Within CHGNet 0.3.0 (machine-learned potential), monoclinic F5 Li2 Mn1 [C2/c] (remark: not the ground state) is found to have a mean atomic volume of 11.2 Å3/atom. In the lab, it shows a volume of 10.62 Å³/atom (diffraction). Within GGA-PBE, rhombohedral Ga3 In3 O12 W1 [R3] ((0001) plane strained biaxially by +1%) is found to have a mean atomic volume of 11.9 Å3/atom. Within DFT-LDA, cubic Ag1 Mg1 Tl1 Zr1 [F4̄3m] is found to have a mean atomic volume of 19.6 Å3/atom. Within GGA-PBE, PbHfO2S [P4/mmm] (at 10 GPa) is found to have a mean atomic volume of 16.5 Å3/atom. CuPt-ordered Ga₂PAs [R3m] was studied in GFN1-xTB (tight binding), where its mean atomic volume equals 23.2 Å3/atom. Within PBE+D3, trigonal Ge1 S1 Se1 [P3m1] (+1% uniaxial strain parallel to [11̄00]) is found to have a mean atomic volume of 21.7 Å3/atom. monoclinic Ge5 N8 Si1 [Pm] was studied in GGA-PBEsol, where its mean atomic volume equals 12.0 Å3/atom. Within PET-OMAD-S (machine-learned potential), tetragonal NbTe₄ (niobium tetratelluride) [P4/mcc] is found to have a mean atomic volume of 28.7 Å3/atom. When NbTe4 (P4/mcc) is measured, the volume is 28.88 Å³/atom (diffraction). rhombohedral Al4 N1 P1 Sb2 [R3m] (at p = 0.5 GPa) was studied in PET-OMat-S (machine-learned potential), where its mean atomic volume equals 22.1 Å3/atom. Within Buckingham (force field), rutile TiO2 [P42/mnm] (-1% uniaxial strain along [001]) is found to have a mean atomic volume of 10.1 Å3/atom. In experiments on unstrained TiO2 (P42/mnm), the volume is 10.38 Å³/atom (diffraction). Within GGA-PBEsol, SrTiO3 [R3m] is found to have a mean atomic volume of 11.8 Å3/atom. In the lab, SrTiO3 (Pm-3m) shows a volume of 11.85 Å³/atom (diffraction). Within optB88-vdW, TiReS2Te2 [P-6m2] is found to have a mean atomic volume of 23.0 Å3/atom. CaIrO3-type Ga2O3 [Cmcm] was studied in SevenNet-0+D3(BJ) (machine-learned potential), where its mean atomic volume equals 9.4 Å3/atom. When Ga2O3 (C2/m) is measured, the volume is 10.44 Å³/atom (273 K, diffraction). MgCd6O7 [C2/m] was studied in MACE-MPA-0 (machine-learned potential), where its mean atomic volume equals 13.1 Å3/atom. rock-salt MgS [Fm-3m] was studied in MACE-MPA-0 (machine-learned potential), where its mean atomic volume equals 17.7 Å3/atom. Experimentally, it has a volume of 17.61 Å³/atom (diffraction). monoclinic TiSiO₄ (titanium orthosilicate) [P2] was studied in GGA-PBEsol, where its mean atomic volume equals 15.9 Å3/atom. Within r²SCAN+rVV10, SnGeO2 [P4/nmm] is found to have a mean atomic volume of 15.4 Å3/atom. Within MACE-MPA-0 (machine-learned potential), trigonal Al1 As2 B1 [P3̄m1] is found to have a mean atomic volume of 15.7 Å3/atom. Within GGA-PBEsol, rhombohedral Mg1 O6 Sn2 Zn1 [R3] ((0001) plane strained biaxially by +1.5%) is found to have a mean atomic volume of 11.6 Å3/atom. rhombohedral Ga1 In1 N2 [R3m] (+0.5% uniaxial strain parallel to [0001]) was studied in PET-OMat-S (machine-learned potential), where its mean atomic volume equals 13.9 Å3/atom. Within DFT-LDA, SiGe [P-6m2] is found to have a mean atomic volume of 20.6 Å3/atom. Within PET-OMAD-S (machine-learned potential), monoclinic C5 Si4 Sn1 [Cm] is found to have a mean atomic volume of 11.3 Å3/atom. delafossite PtCoO₂ ((112̄0) plane strained biaxially by +1.5%) was studied in GGA-PBEsol, where its mean atomic volume equals 10.2 Å3/atom. Within PET-OMAD-S (machine-learned potential), orthorhombic Cu1 K2 Sb1 [Cmcm] is found to have a mean atomic volume of 31.3 Å3/atom. Within PET-OMAD-S (machine-learned potential), hexagonal Mg1 Tl3 [P6₃/mmc] is found to have a mean atomic volume of 26.5 Å3/atom. Within MACE-MPA-0 (machine-learned potential), monoclinic Au1 Cu2 Sn3 [Cm] ((001) plane strained biaxially by +0.75%) is found to have a mean atomic volume of 21.1 Å3/atom. Within PET-OMat-S+D3(BJ) (machine-learned potential), orthorhombic O6 Ti1 Zr2 [Immm] is found to have a mean atomic volume of 10.4 Å3/atom. Cs2GeCl3I3 [R3m] (+0.75% uniaxial strain along [0001]) was studied in GGA-PBEsol, where its mean atomic volume equals 36.8 Å3/atom. Within PBE+D3(BJ), NbWS2Te2 [P3m1] (+1.6% uniaxial strain along [1-100]) is found to have a mean atomic volume of 21.5 Å3/atom. orthorhombic Mo1 O6 Te1 [Pmn2₁] ((010) plane strained biaxially by -1%) was studied in rev-vdW-DF2, where its mean atomic volume equals 12.1 Å3/atom. Within GGA-PBEsol, zinc-blende gallium antimonide [F4̄3m] (at p = 3 GPa) is found to have a mean atomic volume of 27.1 Å3/atom. Within GGA-PBE, monoclinic Hf3 N6 Ta2 Zr1 [C2] is found to have a mean atomic volume of 11.4 Å3/atom.